First-principles data

At the MACE-MPA-0 (machine-learned potential) level, CuGaSTe (No. 9) (remark: without LO-TO splitting) shows a top zone-centre optical mode of 282 cm^-1.
According to mBEEF, Au8CuIn2 (No. 71) has a density of states N(E) averaged over approximately EF ± 0.4 eV of 0.315 states/eV per atom.
According to rVV10, the neutral Te_Ta defect (6-fold site) in TaWS3Te (No. 1) (24-atom cell) has a density of states N(E) averaged over approximately EF ± 0.4 eV of 0.410 states/eV per atom.
At the optB88-vdW level, the neutral Al_Ti defect (next to 8 Al, 1 Ta and 3 Ti) in Ti5TaAl6 (No. 65) (36-atom cell) shows a density of states N(E) averaged over approximately EF ± 0.4 eV of 0.735 states/eV per atom.
According to BEEF-vdW, the (100) face of Ti2WGe2 (No. 127) (13.2 Å film) has a density of states N(E) averaged over approximately EF ± 0.2 eV of 0.667 states/eV per atom.
According to hybrid DFT (HSE06), Li2Cu2In8AsP3S8 (Pm) (remark: doubtful: it includes the strain energy of another functional's geometry) has an excess enthalpy over a mechanical mixture of Pmn21 LiCuIn4As2S4 and Pmn21 LiCuIn4P2S4 of 0.776 meV/atom.
At the DFT-PBEsol level, Mg3SnSe4 (No. 121) (remark: doubtful) shows an electron band mass of 0.57 m₀.
According to revTPSS, WPt3Cu2 (No. 123) has a calculated VBM–CBM gap of 0.00 eV.
At the SevenNet-l3i5 (machine-learned potential) level, the (010) surface of Ca2PtAu (P21/m) (8.8 Å film) shows a surface energy per unit area of 0.60 J m-2.
According to hybrid DFT (HSE06), the (001) face of PdAu3Sn6 (No. 14) (19.2 Å film) (remark: doubtful: it includes the strain energy of another functional's geometry) has a surface energy per unit area of 0.70 J m-2.
At the BEEF-vdW level, the (11-20) surface of BaLaPd2Ga2 (P-3m1) (6.8 Å film) shows a calculated VBM–CBM gap of 0.00 eV.
At the vdW-DF3-opt1 level, the (010) face of TaW2Mo (No. 44) (11.2 Å film) shows a density of states N(E) averaged over approximately EF ± 0.2 eV of 0.666 states/eV per atom.
According to DFT-PBEsol, Zr5Te4 (No. 87) has a volume per atom of 24.3 Å3/atom. As measured, it has a volume of 24.74 Å³/atom (293 K, diffraction).
At the DFT (r2SCAN) level, Ir substituting for Nb (6-fold site) in Nb3Si2 (P4/mbm) (16.7% Ir) shows an a-axis length of 6.691 angstrom, a length of lattice vector c of 3.484 angstrom, a ⟨dNN⟩ (dopant site, 6-fold coordination) of 2.525 angstrom and a change in cell volume per atom of -1.907 %.
At the MS1 level, a neutral Se vacancy (site 3 of 5) in a sheet of Hf3Zr2Se10 (30-atom cell) shows a work function φ of 4.74 eV.
At the DFT-PBEsol level, the (100) face of zinc(II) oxide (No. 62) (8.5 Å film) shows a surface energy per unit area of 0.73 J m-2.
At the DFT-PBEsol level, the In_Hg defect in HgZnS2 (No. 115) (1 in 8) shows a calculated largest eigenvalue gap in the neighborhood of the Fermi level of 0.470 eV and a calculated energy of the lowest unoccupied state relative to the highest occupied state of 0.000 eV.
According to hybrid DFT (HSE06), the (010) face of Sc6IrAg5 (No. 65) (14.3 Å film) (remark: doubtful: it includes the strain energy of another functional's geometry) has a surface energy per unit area of 1.18 J m-2.
According to hybrid DFT (HSE06), B substituting for N (site 4 of 4) in Ta3Nb4N7 (I4/mmm) (14.3% B) has a density of states N(E) averaged over approximately EF ± 0.4 eV of 0.321 states/eV per atom.
According to hybrid DFT (HSE06), Nb6PtGa (I4/mmm) (remark: doubtful: it includes the strain energy of another functional's geometry) has a formation energy per atom of -0.30 eV/atom.
According to MS-PBEl, BaRh2B2 (No. 139) has a density of states N(E) averaged over approximately EF ± 0.4 eV of 0.266 states/eV per atom.
According to DFT (r2SCAN), the (10-10) face of PdGaO2 (No. 166) (8.4 Å film) has a density of states N(E) averaged over approximately EF ± 0.2 eV of 0.319 states/eV per atom.
At the DFT (r2SCAN) level, the neutral V_O defect (site 3 of 4) in HfTiSi2O8 (No. 143) (36-atom cell) shows a maximum change in position of a host atom of 0.307 angstrom.
At the optB88-vdW level, Ni4Cu3 (I4/mmm) shows a total magnetic moment per atom of 0.25 μB/atom.
According to DFT-PBEsol, the (100) surface of LiAgSO4 (I-4) (7.6 Å film) has a conduction band minimum below the vacuum level of 3.73 eV.
According to MACE-MPA-0 (machine-learned potential), the Pb_Sn defect in Cu2HgSnS4 (No. 121) (1 in 4) has a substitution energy E_sub of 0.88 eV.
According to PBEsol+DMFT, the (11-20) face of CoPt2Cu (No. 160) (6.7 Å film) has a maximum long-time d-shell magnetic moment in the paramagnetic phase of 1.720 μ_B, a max. instantaneous d moment of 1.921 μ_B and a quasiparticle mass renormalization of 4.008.
At the DFT (r2SCAN) level, a neutral Se-on-Si antisite in a sheet of SiSbSe3 (30-atom cell, from the pure elements) shows a formation energy of 2.11 eV.
According to DFT (r2SCAN), AuCu2GeTe4 (No. 121) has an a-axis length of 6.060 angstrom and a length of lattice vector c of 11.95 angstrom.
At the rVV10 level, a nanosheet of Pt2SSe2Te (No. 4) (2 layers) shows an energy of cleavage of 0.50 J m-2.
At the HISS level, the (010) face of NbCrTe5 (No. 11) (9.3 Å film) (remark: doubtful) shows an ionization energy of 5.28 eV.
At the DFT-PBEsol level, F substituting for N (site 1 of 3) in Hf6VCN6 (I4/mmm) (8.33% F) shows a density of states N(E) averaged over approximately EF ± 0.4 eV of 0.395 states/eV per atom.